Task: estimate the DFT (PBEsol) result for Bi substituting for S (next to 3 Rh) in a sheet of SbRhS4 (4.17% Bi) (remark: doubtful).
Answer: vacuum work function 5.46 eV

Q: What does DFT (PBEsol) give for a neutral missing Ga atom (VGa) (next to 1 Ga and 3 Te) in a sheet of ordered GaTe0.5Se0.5 (36-atom cell) (remark: doubtful)?
A: The vacuum work function is 4.78 eV.

Q: What does DFT (PBE) give for the CuSn4 (110) surface (Ccce) (11.3 Å film)?
A: The vacuum work function is 4.14 eV.

Task: estimate the RPBE result for a two-dimensional (2D) nanosheet of NbWMo2S8 (Pm) (1 layer).
Answer: vacuum work function 5.76 eV

Q: What does DFT (PBE) give for the (001) surface of MoCrSiGe (P21) (14.5 Å film)?
A: The vacuum work function is 4.19 eV.

Task: estimate the PBE+D3(BJ) result for a sheet of HfZrSe3Te (Pm) (1 layer).
Answer: vacuum work function 4.88 eV

Q: What does DFT-LDA give for the TiMoGe2Si2 (110) surface (F222) (8.4 Å film)?
A: The vacuum work function is 4.50 eV.

Task: estimate the PBE+D3(BJ) result for a two-dimensional (2D) nanosheet of TiS2 (P-3m1) (3 layers).
Answer: vacuum work function 5.83 eV

Task: estimate the DFT (PBEsol) result for the PtSeTe (11-20) surface (P3m1) (7.8 Å film).
Answer: vacuum work function 5.08 eV

Q: What does PBE+D3(BJ) give for a two-dimensional (2D) nanosheet of CuSnO2 (P4mm) (2 layers) (remark: doubtful)?
A: The vacuum work function is 5.12 eV.

Q: What does r2SCAN meta-GGA give for a thin (010)-oriented layer of CoCuSi2 (about 12 Å thick (on the ordered crystal's own axes), with Au for the outermost Cu)?
A: The vacuum work function is 4.22 eV.

Q: What does DFT (PBEsol) give for the lacunar spinel GaNb4Se8 (001) surface (15.5 Å film)?
A: The vacuum work function is 4.89 eV.

Task: estimate the optB88-vdW result for the WNbO4 (010) surface (Cmmm) (14.1 Å film).
Answer: vacuum work function 5.06 eV

Q: What does r2SCAN meta-GGA give for the Mo3Al (010) surface (Immm) (8.8 Å film)?
A: The vacuum work function is 4.81 eV.

Task: estimate the WC result for the PtInGa (110) surface (F-43m) (4.4 Å film).
Answer: vacuum work function 4.19 eV

Task: estimate the r2SCAN meta-GGA result for a thin (111)-oriented layer of Cu (about 8 Å thick, with Al for the outermost Cu).
Answer: vacuum work function 4.04 eV

Task: estimate the r2SCAN meta-GGA result for the NaHg2 (10-10) surface (P6/mmm) (9.0 Å film).
Answer: vacuum work function 3.71 eV

Q: What does rev-vdW-DF2 give for the hexagonal close-packed Tc (10-10) surface (11.8 Å film)?
A: The vacuum work function is 4.77 eV.
Measurements on Tc (P63/mmc) find a work function of 4.88 eV (polycrystal).

Q: What does DFT (PBEsol) give for the SnSi3CGe3 (010) surface (Cm) (9.5 Å film)?
A: The vacuum work function is 4.60 eV.

Q: What does DFT (PBE) give for the FeNi (11-20) surface (R-3m) (8.8 Å film)?
A: The vacuum work function is 4.29 eV.

Task: estimate the DFT-LDA result for the ordered Zr0.5Ti0.5C (110) surface (P4/mmm) (6.8 Å film).
Answer: vacuum work function 4.34 eV

Task: estimate the DFT-LDA result for the TiVSi4 (010) surface (Amm2) (3.4 Å film).
Answer: vacuum work function 4.76 eV

Task: estimate the RPBE result for a thin (110)-oriented layer of NiAl (about 10 Å thick, with In for the outermost Al).
Answer: vacuum work function 3.57 eV

Q: What does r2SCAN meta-GGA give for the rock-salt ZrC (110) surface (9.9 Å film)?
A: The vacuum work function is 3.10 eV.
In the lab, ZrC (Fm-3m) shows a work function of 3.5 eV.

Q: What does PBE+D3(BJ) give for a two-dimensional (2D) nanosheet of CdSnS3 (R3m) (3 layers) (remark: doubtful)?
A: The vacuum work function is 6.66 eV.

Q: What does DFT-LDA give for a two-dimensional (2D) nanosheet of SnMoS4 (C2/m) (1 layer)?
A: The vacuum work function is 6.14 eV.

Task: estimate the DFT (PBEsol) result for a thin (010)-oriented layer of CoFe (about 10 Å thick ({110} on the underlying cubic axes)).
Answer: vacuum work function 5.02 eV

Q: What does DFT (PBE) give for the MnS2 (001) surface (Pa-3) (8.2 Å film) (remark: doubtful)?
A: The vacuum work function is 4.68 eV.

Q: What does DFT (PBEsol) give for the ZrGe (001) surface (Fm-3m) (10.8 Å film)?
A: The vacuum work function is 4.39 eV.

Q: What does vdW-DF-cx give for a two-dimensional (2D) nanosheet of TiMoTe4 (Pmn2_1) (1 layer) (remark: doubtful)?
A: The vacuum work function is 4.99 eV.

Q: What does DFT-LDA give for a two-dimensional (2D) nanosheet of TiTe2?
A: The vacuum work function is 5.02 eV.

Task: estimate the DFT-LDA result for the (110) surface of TiTaSi4 (F222) (8.3 Å film).
Answer: vacuum work function 4.18 eV